{"formula": "Li2Zn2PAs", "sg": "R3m", "case": "(11-20) surface, 8.3 Å film", "xc": "PBE+U", "ionisation energy [eV]": 4.24}
{"formula": "cubic Sr3In", "sg": "Fm-3m, #225", "xc": "DFT (LDA)", "theoretical bandgap energy [eV]": 0.00}
{"formula": "Mg3Zn2CdS3Se3", "sg": "P31m", "xc": "DFT-PBE", "average electron effective mass [m0]": 0.16}
{"formula": "tetragonal SnSiC2", "sg": "P-4m2, #115", "xc": "DFT-PBE", "average volume per atom [Å³/atom]": 13.2}
{"formula": "NbAl3", "case": "film with its surfaces parallel to the (100) planes, roughly 8 Å in thickness, outermost Al sites occupied by W", "xc": "DFT (LDA)", "theoretical bandgap energy [eV]": 0.00}
{"formula": "orthorhombic ZrTiS4", "sg": "Pmmn, #59", "xc": "DFT-PBE", "unit cell dimension a [Å]": 3.566, "b [Å]": 4.956}
{"formula": "cubic Li2PdGa (110)", "sg": "F-43m, #216", "case": "film thickness 10.6 Å", "xc": "DFT-PBEsol", "workfunction [eV]": 3.77}
{"formula": "tetragonal Ca2ZnN2 (110)", "sg": "I4/mmm, #139", "case": "film thickness 10.0 Å", "experiment": "bulk Ca2ZnN2 (crystalline Ca2ZnN2, I4/mmm): band gap 1.6 eV (powder)", "xc": "DFT-PBEsol", "theoretical bandgap energy [eV]": 0.96}
{"formula": "trigonal WMoSeS3", "sg": "P3m1, #156", "xc": "PBE+D3(BJ)", "bulk modulus B_0 [GPa]": 63}
{"formula": "trigonal TaMoSe2Te2", "sg": "P3m1, #156", "case": "neutral missing Se atom (next to 3 Mo), 24-atom cell, chemical potentials of the pure elements", "xc": "DFT (LDA)", "remark": "doubtful: it includes the strain energy of another functional's geometry", "formation enthalpy [eV]": 3.60}
{"formula": "rhombohedral Ge3Si3N8", "sg": "R3, #146", "xc": "HSE06@PBE", "theoretical largest eigenvalue gap in the neighborhood of the Fermi level [eV]": 4.189, "theoretical E_LUMO − E_HOMO [eV]": 4.189}
{"formula": "triclinic GaAl3As4", "sg": "P1, #1", "case": "Si replacing Ga, sublattice concentration 1/4", "xc": "DFT-r2SCAN", "remark": "doubtful: it includes the strain energy of another functional's geometry", "substitutional energy [eV]": 1.86}